Simulation summary

formula, symmetry, case, method, calculated VBM–CBM gap [eV], measured
MoTi₃, P4/nmm, -, r2SCAN, 0.0, -
anatase TiO2, I41/amd, -, GW (G0W0 from HSE06), 4.0, band gap 3.2 eV (anatase)
In3Ga2As2P3, R3m, -, HSE06, 0.8, -
GaAl₂Pt₃Y₆, C2, -, HSE06, 0.0, -
langasite-type Ca₃Ga₃Si₂TaO₁₄, -, -, HSE06, 5.9, -
Cd₂MgS₃, P-3m1, biaxially strained by -1% in the (0001) plane, r²SCANh, 2.0, -
YMgAl, Imma, -, optB88-vdW, 0.0, -
Cd₃PbSe₃Te, Pmm2, biaxially strained by -3% in the (010) plane, optPBE-vdW, 1.3, -
zinc-blende AlP, F-43m, biaxially strained by +1% in the (110) plane, HSE06, 2.3, "unstrained AlP (zincblende, F-43m): band gap 2.43 eV (300 K, indirect)"
SnAg₂BaS₂Se₂, C2, biaxially strained by -1% in the (001) plane, TM, 0.3, -
PdRbO₆Br, P312, -, PBEsol, 1.4, -
Li6Au2IBr3, C2, -, PBEsol, 2.2, -
ordered Ga₀.₅Al₀.₅P₀.₇₅Sb₀.₂₅, Cm, -, M06-2X, 3.5, -
wurtzite AlN, P63mc, +1% uniaxial strain along [0001], LDA, 4.6, "unstrained AlN (adamantine, P63mc): band gap 6.2 eV (300 K)"
BaCaZnBi2, Cmc21, "+1.5% biaxial strain in the (001) plane, other dimensions held", PBEsol, 0.0, -
ordered BeS₀.₅Te₀.₅, I-42d, "(001)-plane biaxial strain: +3.6%, cell clamped out of plane", PBEsol+D3(BJ)+SOC, 1.9, -